Calculated properties

crystal  symmetry  case  method  remark  atomic volume [Å³ per atom]  experimental value
Ti5In  P2/m  -  PET-OMat-S (machine-learned potential)  -  18.0  -
Ga5AlN5As  P3m1  -  PBEsol+D3  -  13.0  -
Zr2AlSi2  Immm  -  hybrid DFT (HSE06)  -  17.1  -
α-NaFeO2-type SrHfN2  R-3m  -  DFT (r2SCAN)  -  14.3  -
Na2InSbI3Br3  P1  -  MACE-MPA-0 (machine-learned potential)  -  39.5  -
La2TiNbGe2  P-4m2  +2% biaxial strain in the (001) plane  TM  doubtful: the cell isn't fully relaxed  23.3  -
defect chalcopyrite ZnGa2Se4  I-4  -  PET-OMAD-S (machine-learned potential)  -  23.5  -
HgTe  P42/mnm  -  DFT (r2SCAN)  -  37.5  HgTe (F-43m): volume = 33.50 Å³/atom (diffraction)
Ti3AuN2  P63/mmc  -  DFT (r2SCAN)  -  12.1  -
ScRhFeCd  F-43m  -  PET-OMat-S (machine-learned potential)  -  16.6  -
SrTiO3  R-3  +1.5% biaxial strain in the (10-10) plane  DFT (r2SCAN)  -  13.5  unstrained SrTiO3 (Pm-3m): volume = 11.91 Å³/atom (diffraction)
BSe  R-3m  -  r²SCAN+D4  doubtful: the cell may not be fully relaxed  16.3  -
w-BN  P63mc  +2.4% [1-100] uniaxial strain  PET-OMat-S (machine-learned potential)  -  6.1  unstrained BN (F-43m): volume = 5.91 Å³/atom (diffraction)
Si  Ia-3  -2% biaxial strain in the (001) plane  DFT (r2SCAN)  -  17.8  unstrained Si (Ia-3): volume = 18.26 Å³/atom (diffraction)
MgNiP  P-6m2  -  SCAN  -  14.7  -
As4S3O  P1  +1.5% (001) biaxial strain  HSE06+D3(BJ)  -  21.2  -